DFT results

Calculations on NaNd5Se8 (space group I-4) with DFT-HSE06 (remark: 4f levels left out) yield a calculated E<sub>g</sub> (direct) of 2.33 eV and a calculated fundamental gap including spin–orbit effects of 2.16 eV. With r2SCAN+rVV10, we obtain for a RbLiO(102) slab (space group Pnma) a surface energy per unit area of 0.5 J m-2. With r2SCAN with the gap of HSE06, with independent particles, we obtain for SrSnTeO<sub>6</sub> (space group P312) a maximum principal index of refraction at λ = 532 nm of 1.83. With r2SCAN+rVV10, we obtain for RbNa2HoI6 (space group C2) a D<sub>calc</sub> of 3.98 g/cm^3 and an energy relative to competing phases of 25 meV atom⁻¹. With DFT-r2SCAN, we obtain for MgB<sub>12</sub> (space group Fm-3m) a cell volume per atom of 8 Å^3/atom. With DFT-r2SCAN, we obtain for MgMnO<sub>4</sub> (space group Cmcm) a D<sub>calc</sub> of 3.33 g/cm^3, an energy relative to competing phases of 152 meV atom⁻¹, an atomization energy per atom of 4.62 eV per atom and a density of states at the Fermi energy of 0.50 per eV per atom. With DFT-HSE06, we obtain for CuMg5O6 (space group C2/m) (remark: without scattering by spins) a HSE06 lattice thermal conductivity in the a direction at 300 K from the phonon BTE of 13.03 W/m·K, a lattice thermal conductivity κ<sub>b</sub> at 300 K from HSE06 BTE calculations of 14.54 W/m·K, a BTE-predicted c-direction phonon thermal conductivity κ<sub>ph</sub> at 300 K in HSE06 of 12.84 W/m·K, a κ<sub>L</sub>,avg (300 K, isotopically pure, BTE, HSE06) of 14.09 W/m·K and a highest principal lattice thermal conductivity at 300 K from the Peierls–Boltzmann equation with the HSE06 hybrid functional of 14.69 W/m·K. With DFT-r2SCAN, we obtain for Sc<sub>3</sub>Ni<sub>4</sub>Ge<sub>4</sub> (space group Immm) a ρ<sub>ph</sub>(300 K) along the best-conducting direction (r2SCAN, SOC-corrected where applicable) of 28.80 μΩ·cm. Calculations on LiSb<sub>4</sub>Te<sub>7</sub> (space group P-3m1) with r2SCAN+rVV10 yield a magnetic moment of 0.0 Bohr magnetons per atom. Calculations on AgCd2AlS4 (space group I-42m) with strained cells' levels (r2SCAN, without spin-orbit coupling) yield a deformation potential constant E<sub>1</sub> for electrons of 4.4 eV. Calculations on Ba4SrO5 (space group R-3m) with r2SCANh yield a cell volume per atom of 20 Å^3/atom. Calculations on the (111) surface of Au8GeS6 (space group Pna21) with DFT-r2SCAN (remark: may be polar) yield a surface energy per unit area of 0.3 J m-2. With r2SCAN with the gap of HSE06, with independent particles, we obtain for Ag2TeO3 (space group P21/c) a k (film, λ = 365 nm) of 0.01 and an optical constant n of the film at a wavelength of 365 nm of 2.59. Calculations on Ti<sub>4</sub>AgC<sub>3</sub> (space group P6<sub>3</sub>/mmc) with DFT-r2SCAN (remark: the magnetic order is undecided) yield a maximum local magnetic moment of 0.05 μ_B, a J<sub>s</sub> of 0.03 T, an unsigned degree of spin polarisation at E<sub>F</sub> of 15 % and an E(lowest non-FM order) − E(FM) of 1 meV per magnetic atom. With G0W0 from r2SCAN, we obtain for Mg2CoAl8 (space group P4/mmm) an excited-electron lifetime at 2 eV from one-shot GW of 10.6 fs, a single-shot GW inelastic MFP of excited electrons at 2 eV of 9.2 nm, a single-shot GW inelastic MFP of excited electrons at 5 eV of 2.4 nm, a hot-hole lifetime at 2 eV (G0W0) of 5.8 fs and an inelastic scattering length of holes at 2 eV in the G0W0 approximation of 2.3 nm. With r2SCAN+rVV10, we obtain for kermesite (Sb<sub>2</sub>OS<sub>2</sub>) (space group P-1) a cell volume per atom of 22 Å^3/atom. Experimentally, it has a volume of 21.36 Å³/atom (diffraction). With r2SCAN with the gap of HSE06, with independent particles, we obtain for pseudowollastonite-type SrGeO3 (space group C2/c) a k (film, λ = 193 nm) of 0.17 and an optical constant n of the film at a wavelength of 193 nm of 1.99. With DFT-r2SCAN, we obtain for Sc<sub>5</sub>GeS<sub>5</sub> (space group C2/m) a λ<sub>ep</sub>⟨(ħω)²⟩ in r²SCAN, including any correction for spin–orbit coupling of 155 meV² and an ω<sub>log</sub> of 26.6 meV. Calculations on Ag<sub>2</sub>GaBS<sub>4</sub> (space group I-4) (temperature: 600, bands: hse06, carriers: electrons, doping: 19) with AMSET without the carriers' screening of phonons (r2SCAN's bands fitted to HSE06's, with spin-orbit coupling) yield an electron mobility at 600 K (AMSET) of 86 cm²/(V s), a second-best-axis μ<sub>n</sub> at 600 K computed with AMSET of 82 cm²/(V s), a ratio of POP to total scattering rate for electrons in the pristine crystal at T = 600 K of 89 %, an intrinsic electron–polar-phonon scattering rate at 600 K of 73.5 per ps, an AMSET-calculated mobility at 600 K for an electron concentration of 10¹⁹ cm⁻³ of 63 cm²/(V s) and an electrical conductivity σ calculated with AMSET for 10¹⁹ cm⁻³ electron doping at 600 K of 101 S/cm. With r2SCAN+rVV10, we obtain for Hf3Zn5 (space group Cmmm) a formation energy from the elements of -0.2 eV per atom. Calculations on Sc<sub>4</sub>ZnGa<sub>3</sub> (space group Amm2) with DFT-r2SCAN yield a bulk modulus B<sub>0</sub> of 79 GPa. With DFT-r2SCAN, we obtain for BaLaMgRuO<sub>6</sub> (space group R3) a D<sub>calc</sub> of 6.52 g/cm^3, an energy relative to competing phases of 15 meV atom⁻¹ and an atomization energy per atom of 5.75 eV per atom. With strained cells' levels (r2SCAN, without spin-orbit coupling), we obtain for KPb (space group I41/acd) a hole deformation potential of 0.4 eV. Calculations on MgTiF<sub>6</sub> (space group R-3) with BSE on r2SCAN yield a linear dichroism at the F 1s absorption edge of 0.10 Mb and a Bethe-Salpeter exciton binding energy E<sub>b</sub> of the first F 1s absorption peak of 4.4 eV. With Boltzmann equation in PET-OMat, on a structure that the potential relaxed and DFT didn't, we obtain for CuVSbO6 (space group Pc) (temperature: 300) (remark: without scattering by spins) a Tr(κ<sub>L</sub>)/3 at 300 K (BTE, ML interatomic potential) of 3.48 W/m·K, a maximum directional lattice thermal conductivity κ<sub>lat</sub> at T = 300 K (BTE with MLIP force constants) of 3.88 W/m·K, a phonon thermal conductivity κ<sub>ph</sub> in the direction where it is lowest, from the Boltzmann equation with an ML potential at 300 K of 3.20 W/m·K, a κ<sub>L</sub>,max/κ<sub>L</sub>,min at 300 K (MLIP, BTE) of 1.21, a κ<sub>L</sub>,avg (300 K, isotopically pure, BTE, MLIP) of 3.49 W/m·K and a BTE-calculated a-axis lattice thermal conductivity κ<sub>L</sub> at T = 300 K using a machine learning potential (MLP) of 3.36 W/m·K. Calculations on double perovskite Ba<sub>2</sub>MnMoO<sub>6</sub> with r2SCAN+U yield a thermal-conductivity-weighted median phonon mean free path Λ<sub>50</sub> at 300 K (Boltzmann transport, r2SCAN with Hubbard U) of 9.0 nm and a r2SCAN+U BTE 4ph share of heat-carrying phonon scattering at T = 300 K of 14.4 %. With Boltzmann equation in r2SCAN+rVV10, we obtain for Mg<sub>2</sub>CdZn<sub>2</sub>Se<sub>5</sub> (space group Imm2) a wave-like tunneling fraction of the lattice thermal conductivity at 300 K from the Boltzmann transport equation with r2SCAN of 2.17 %, a lattice thermal conductivity anisotropy ratio κ<sub>max</sub>/κ<sub>min</sub> at 300 K (BTE, r2SCAN) of 1.63, a lattice thermal conductivity along the least conductive direction at 300 K (BTE, r2SCAN) of 4.89 W/m·K, an average frequency-normalised phonon linewidth at 300 K (Boltzmann transport, r2SCAN) of 1.15 % and a mean κ<sub>lat</sub> at T = 300 K obtained by solving the phonon Boltzmann equation with r2SCAN force constants of 6.47 W/m·K. With r2SCAN+rVV10, we obtain for Sc<sub>3</sub>Zr<sub>2</sub>Sb<sub>3</sub> (space group P6<sub>3</sub>/mcm) a bulk modulus B<sub>0</sub> of 96 GPa. Calculations on SiSe<sub>2</sub> (space group I-42d) with G0W0 with spin-orbit coupling yield a calculated electronic band gap of 3.5 eV. Experimentally, SiSe2 (phase not stated) has a band gap of 2.4 eV. Calculations on MgNi<sub>4</sub>Zn<sub>8</sub> (space group I4/mmm) with r2SCAN, for the best-conducting or the mean polarisation yield an energy of the first plasmon for the polarisation of highest conductivity or averaged over polarisations of 12.88 eV. With r2SCAN+rVV10, we obtain for Ti<sub>3</sub>GeO<sub>8</sub> (space group C222) a bulk modulus B<sub>0</sub> of 203 GPa. With derived from displacements and Berry phases for the dielectric response (r2SCAN+U), we obtain for NiV2O6 (space group P-1) an ω<sub>min</sub> of the polar optical modes of 140 cm-1.